Computed values

According to HSE06+D3, C6H4BrNO (P21) (at 8 GPa) has an a of 6.525 Å, a cell length b of 3.466 Å, a unit-cell edge length c of 10.94 Å, a crystallographic density Dx of 2.635 g cm⁻³, a mean nearest-neighbour distance of 1.205 Å and a shortest bond length from C to its first coordination sphere of 1.073 Å. In the lab, C6H4BrNO (P21) shows a = 6.436, b = 3.837, c = 12.878 Å (single crystal, 100 K, single-crystal diffraction, on the paper's own axes).
At the DFT (LDA) level, Hf2CoIn (P4/mmm) (no spin) shows an electronic DOS in a window of about ±0.4 eV centered on the Fermi energy of 1.073 states/eV per atom.
According to r²SCAN+rVV10, B4Mn (Immm) (ferromagnetic alignment) has an electronic DOS in a window of about ±0.4 eV centered on the Fermi energy of 0.101 states/eV per atom, a near-EF spin polarization of -19.28 % and a maximum atom-resolved spin moment of 0.669 Bohr magnetons.
According to SG4, AlLa12Zn3 (P4/mmm) has an electronic DOS in a window of about ±0.4 eV centered on the Fermi energy of 1.293 states/eV per atom.
According to DFT-PBEsol, RuCoCu2Al6 (P3m1) has an E_f of -0.40 eV atom⁻¹.
According to DFT (r2SCAN), AuCu2GaLu4 (R-3m) has an average volume per atom of 20.2 Å³/atom.
According to SevenNet-l3i5 (machine-learned potential), Li2Al2GeO6 (C2/m) has an E_f of -2.42 eV atom⁻¹.
At the r²SCAN+D3(BJ) level, C20H13Br2P (P-1) (remark: doubtful: the cell isn't fully relaxed) shows a theoretical Eg^dir of 3.095 eV.
At the PET-OMat-S (machine-learned potential) level, Mo7Ni (Im-3m) shows an average volume per atom of 15.2 Å³/atom.
According to DFT (r2SCAN), Al4As3Sb (R3m) (+1% uniaxial strain along [0001]) has an average volume per atom of 24.6 Å³/atom.
According to SCAN0, BaO6RhTa (P312) has a net magnetization of 0.22 Bohr magnetons per atom.
At the rev-vdW-DF2 level, HfSSe (Pm) shows an E_f of -1.54 eV atom⁻¹.
At the DFT (r2SCAN) level, IrLi4O4 (I4/m) (remark: not the ground state; doubtful) shows a reciprocal of the direction-averaged inverse hole effective mass of 0.895 m_0.
According to rMS-RPBEl, FeHO3Sr2 (Immm) (remark: doubtful: it includes the strain energy of another functional's geometry) has an E_f of -1.78 eV atom⁻¹.
At the hybrid DFT (HSE06) level, C2Hf3N2Nb (R3m) shows a theoretical energy band gap of 0.00 eV.
At the DFT (r2SCAN) level, GdS2Tl (R-3m) shows a C44 of 26.85 GPa, a maximum atom-resolved spin moment of 6.766 Bohr magnetons, a νH of 0.258, a polycrystalline longitudinal sound velocity of 3.571 km s⁻¹, a transverse wave speed cT in a polycrystalline solid of 2.038 km s⁻¹ and a θD from elastic constants of 225.5 K.